Q: What does PET-MAD-S 1.6 (machine-learned potential) give for HfZrO4 [P-4m2] (+1% equibiaxial strain in (001))?
A: The mean atomic volume is 11.4 Å³/atom.

Q: What does PET-OMat-S (machine-learned potential) give for NiCoSi2 [P4/mmm] (-3.6% equibiaxial strain in (100))?
A: The lowest optical phonon frequency at Γ (imaginary shown as negative) is 106.4 cm⁻¹.

Q: What does r²SCAN+D4 give for a sheet of InBiSb4Se6Te3 (+1.2% biaxial strain in its plane) (remark: doubtful)?
A: The ionization energy is 5.59 eV.

Task: estimate the rSCAN result for Al7SrCaGe [P4mm] (in the BaSrAl7Ge lattice) (remark: doubtful).
Answer: density of electronic states g(E) within roughly 0.2 eV on either side of the Fermi level 0.279 states/eV per atom

Q: What does DFT-r2SCAN give for hexagonal CsMgCl3 [P63/mmc]?
A: The conduction-band effective mass is 0.39 m_0.

Task: estimate the DFT-PBEsol result for TiBaO3 [Amm2] (+1% equibiaxial strain in (010)).
Answer: mean atomic volume 13.1 Å³/atom
Experimentally, unstrained TiBaO3 (Amm2) has a volume of 12.87 Å³/atom (diffraction).

Task: estimate the HSE06@PBE result for WMoO6 [P4mm] (+2.4% (110) biaxial strain, out-of-plane dimension fixed) (remark: doubtful: the cells may differ in a second way, such as a distortion that only some of them made, so their differences needn't come from the stated change).
Answer: theoretical Eg (direct) 1.403 eV

Q: What does DFT-PBEsol give for Ni8CoFe2Mn [C2/m] (uniaxial strain ∥ [100]: -1%)?
A: The density of electronic states g(E) within roughly 0.4 eV on either side of the Fermi level is 0.893 states/eV per atom, the spin polarisation near the Fermi level is -35.60 % and the maximum local spin moment is 3.087 μ_B.

Q: What does DFT-PBE give for zinc-blende AlP [F-43m] (+1.6% biaxial strain in the (001) plane, other dimensions held)?
A: The orientationally averaged effective hole mass (harmonic average) is 0.414 m_0, the E_strain is 5.913 meV per atom and the average in-plane stress (σxx + σyy)/2 (tensile > 0) is 2.800 GPa.

Task: estimate the DFT (LDA) result for LaNaCs2Cl6 [P4/mmm] (at 8 GPa).
Answer: conduction-band effective mass 1.06 m_0

Task: estimate the GFN1-xTB (tight binding) result for 14H-SiC (uniaxial strain ∥ [1-100]: +1.6%).
Answer: orientationally averaged effective hole mass (harmonic average) 0.882 m_0
When unstrained SiC (6H, P63mc) is measured, the hole mass is 1 m_e (single overall value).

Task: estimate the PW91 result for Sc2Lu2Si3 [P-6m2] (at 8 GPa).
Answer: density of electronic states g(E) within roughly 0.2 eV on either side of the Fermi level 0.623 states/eV per atom